α-CF4 (C2/c): theory against experiment

### Volume
| source | value | notes |
|---|---|---|
| expt. | 13.32 Å³/atom | diffraction |
| DFT (LDA) | 10.98 Å³/atom | calculated |
| r²SCAN+D3(BJ) | 12.64 Å³/atom | calculated |
| PBEsol+D3(BJ) | 11.95 Å³/atom | calculated |
| r²SCAN+D3(BJ)-ATM | 12.7 Å³/atom | calculated |
| r²SCAN+rVV10 | 11.88 Å³/atom | calculated |
| SevenNet-0+D3(BJ) (machine-learned potential) | 13.86 Å³/atom | calculated |
| r²SCAN+D4 | 12.56 Å³/atom | calculated |
| HSE06+D3 | 13.41 Å³/atom | calculated |
| rVV10 | 12.56 Å³/atom | calculated |
| MACE-MPA-0+D3(BJ) (machine-learned potential) | 15.23 Å³/atom | calculated |
| rev-vdW-DF2 | 13.43 Å³/atom | calculated |
| CHGNet 0.3.0+D3(BJ) (machine-learned potential) | 13.08 Å³/atom | calculated |
| PET-OMAD-S+D3(BJ) (machine-learned potential) | 14.82 Å³/atom | calculated |
| PET-OMat-S+D3(BJ) (machine-learned potential) | 13.81 Å³/atom | calculated |